Compound & Space group & System & Functional & Theoretical bandgap energy [eV] & lab value \\
\hline
cubic BP & - & - & RPBE+D3 & 1.3 & band gap 2.1 eV (zincblende, 300 K) \\
antifluorite Na₂Se & - & at 1 gigapascals & PBEsol+SOC & 2.0 & - \\
WC-type NbN & P-6m2 & -2% uniaxial strain along [11-20] & DFT-PBEsol & 0.0 & unstrained NbN (δ, cubic, Fm-3m): band gap 0 eV (a metal, no gap) \\
tetragonal KMgBi & P4/nmm, No. 129 & - & DFT-PBE & 0.5 & band gap 0.02 eV (single crystal, 5.2 K, scanning tunnelling spectroscopy) \\
ZnAl₂O₄ spinel & - & at 6 gigapascals & HSE06@PBE & 6.2 & - \\
orthorhombic Rb₂PtTe₂ & Immm, No. 71 & - & HSE06@PBE & 1.5 & - \\
zinc-blende AlP & F-43m & - & PBEsol+D3(BJ) & 1.5 & band gap 2.45 eV (300 K, indirect) \\
NbVB & P3m1 & - & DFT (r2SCAN) & 0.0 & - \\
Hf2N2S & P-3m1 & - & HSE06@PBE & 1.9 & - \\
ε-TiH₂ & - & - & PW91 & 0.0 & TiH2 (Fm-3m): band gap 0 eV (metallic, no gap) \\
antifluorite K₂O & - & - & HSE06@PBE & 3.4 & - \\
trigonal InGaP₂ & P3m1, No. 156 & same cell size and shape as InAlP₂ & DFT (LDA) & 0.5 & unstrained InGaP2 (phase not stated): band gap 1.86 eV (lattice-matched to GaAs; varies with ordering) \\